Computed values

Within HSE06 hybrid DFT, Y$_{2}$MoAl$_{3}$ [R$\bar{3}$m, #166] (remark: doubtful: it includes the strain energy of another functional's geometry) is found to have a formation enthalpy of -0.4 eV/atom. Within HSE06 hybrid DFT, Ba$_{2}$CuAgN [P4/mmm, #123] (remark: without LO-TO splitting) is found to have an ω$_{max}$(Γ) of 572 1/cm. Within vdW-DF2, ordered K$_{1.5}$Rb$_{0.5}$Sn$_{0.5}$Ge$_{0.5}$As$_{2}$ [P1, #1] is found to have a directional harmonic mean hole mass ⟨1/m$_{h}$*⟩⁻¹ of 1.282 m0. BaSiP2O8 [C2/m] (-2% uniaxial strain along [010]) was studied in r2SCAN meta-GGA, where its frequency of the lowest Γ-point optical mode (negative values denote imaginary frequencies) equals 80.09 1/cm, its ε$_{∞}$ (isotropic average) equals 2.716 and its direction-averaged n(0) equals 1.648. Within HISS+SOC, BeZnGe$_{2}$N$_{4}$ [I$\bar{4}$, #82] (P = 3 GPa) is found to have a computed direct band gap of 4.816 eV. LaSeO$_{3}$F [P2$_{1}$/m, #11] was studied in SevenNet-l3i5+D3(BJ) (machine-learned potential) (remark: without LO-TO splitting), where its ω$_{max}$(Γ) equals 806 1/cm. Within optB88-vdW, La$_{2}$IrTe [R$\bar{3}$m, #166] is found to have a frequency of the lowest Γ-point optical mode (negative values denote imaginary frequencies) of 70.71 1/cm. TeO$_{2}$ (tellurium dioxide) [Aea2, #41] was studied in r2SCAN+D3(BJ), where its frequency of the lowest Γ-point optical mode (negative values denote imaginary frequencies) equals -40.80 1/cm. Within DFT-LDA, ZrCo$_{3}$B [Pm$\bar{3}$m, #221] is found to have a Hill-averaged Poisson ratio of 0.305, a longitudinal sound velocity v$_{l}$ (polycrystalline) of 6.824 km/s, a transverse wave speed c$_{T}$ in a polycrystalline solid of 3.616 km/s and a Θ$_{D}$ (elastic) of 542.2 K. MgBi2O4 [C2/m] was studied in DFT (PBEsol), where its computed E$_{g}$ equals 2.0 eV. Within r2SCAN meta-GGA, CsPd2H [Fd-3m] (remark: doubtful) is found to have a directional harmonic mean hole mass ⟨1/m$_{h}$*⟩⁻¹ of 0.731 m0. Within r2SCAN meta-GGA, ordered Mg$_{0.2}$Hg$_{0.8}$S$_{0.8}$Se$_{0.2}$ [R3m, #160] (biaxially strained by +0.8% in the (0001) plane) is found to have an atomic volume of 26 Å3/atom. ordered CuAlTe$_{1.5}$Se$_{0.5}$ [C2, #5] was studied in r2SCAN+D3(BJ)-ATM, where its directional harmonic mean hole mass ⟨1/m$_{h}$*⟩⁻¹ equals 0.326 m0. Within HISS, Hf$_{2}$LiIn [P4/mmm, #123] is found to have a frequency of the lowest Γ-point optical mode (negative values denote imaginary frequencies) of 90.90 1/cm. Within DFT-LDA, MnPd$_{2}$In [Fm$\bar{3}$m, #225] (P = 5 GPa) (remark: without LO-TO splitting) is found to have an ω$_{max}$(Γ) of 208 1/cm. Within HSE06 hybrid DFT, ordered Ba$_{0.75}$Sr$_{0.25}$C$_{2}$ [C2, #5] (+5.4% shear, axes [100] and [010]) (remark: without LO-TO splitting) is found to have an ω$_{max}$(Γ) of 1945 1/cm. BaV$_{2}$O$_{6}$ (barium metavanadate) [Pbam, #55] was studied in DFT (PBEsol), where its atomic volume equals 13 Å3/atom. LuNbO$_{4}$ (lutetium niobate) [Pban, #50] was studied in DFT (PBEsol), where its frequency of the lowest Γ-point optical mode (negative values denote imaginary frequencies) equals 83.65 1/cm. Within r2SCAN+SOC, FeIr$_{5}$ [Cmmm, #65] (+2.4% [100] uniaxial strain) is found to have a computed E$_{g}$ of 0.0 eV. Within HSE06 hybrid DFT, Ba$_{3}$Be$_{3}$As$_{2}$PH$_{3}$ [R3, #146] is found to have a computed E$_{g}$ of 2.1 eV. Within DFT (PBEsol), YCuIn$_{5}$ [P4/mmm, #123] is found to have an incompressibility of 66 GPa. Within r2SCAN meta-GGA, TaWGeSi$_{3}$ [P4mm, #99] is found to have a formation enthalpy of -0.2 eV/atom. Zn2ZrN2 [P-3m1] (on the lattice of Mg2ZrN2) was studied in r2SCAN meta-GGA, where its frequency of the lowest Γ-point optical mode (negative values denote imaginary frequencies) equals -45.87 1/cm. Within DFT (PBEsol), ordered Rb$_{2}$Se$_{0.5}$Te$_{0.5}$ [P4/mmm, #123] (remark: without LO-TO splitting) is found to have an ω$_{max}$(Γ) of 96 1/cm. TaIrCoAl [R3m, #160] (biaxially strained by -1% in the (110) plane) was studied in r2SCAN meta-GGA, where its net magnetization equals 0.0 Bohr magnetons per atom. CaLaNb$_{2}$O$_{6}$ [R32, #155] was studied in r2SCAN meta-GGA, where its DOS within ~0.2 eV of E$_{F}$ equals 0.477 states/eV per atom. Zn$_{2}$SiO$_{4}$ (zinc silicate) [I$\bar{4}$2m, #121] was studied in r2SCAN meta-GGA, where its atomic volume equals 12 Å3/atom. Measurements on Zn2SiO4 (R-3) find a volume of 12.42 Å³/atom (diffraction). ZrTaHf$_{2}$ [Fm$\bar{3}$m, #225] was studied in r2SCAN meta-GGA, where its ρ$_{calc}$ equals 12.42 g/cm³, its average nearest-neighbour interatomic distance equals 3.012 Å, its unit-cell edge length a equals 6.955 Å and its Hf-site bond length averaged over the 8 nearest neighbours equals 3.012 Å. Within HSE06 hybrid DFT, Fe4Al3 [I4/mmm] is found to have a computed E$_{g}$ of 0.0 eV. YGaO3 [Pcca] was studied in DFT (PBEsol), where its frequency of the lowest Γ-point optical mode (negative values denote imaginary frequencies) equals -37.57 1/cm, its ε$_{∞}$ (isotropic average) equals 4.230 and its direction-averaged n(0) equals 2.057. CaCuGa$_{2}$Si [Imm2, #44] was studied in HSE06 hybrid DFT, where its DOS within ~0.2 eV of E$_{F}$ equals 0.167 states/eV per atom. Within mBJ, Cs$_{3}$TeO$_{4}$H [P$\bar{4}$3m, #215] is found to have a computed direct band gap of 3.628 eV.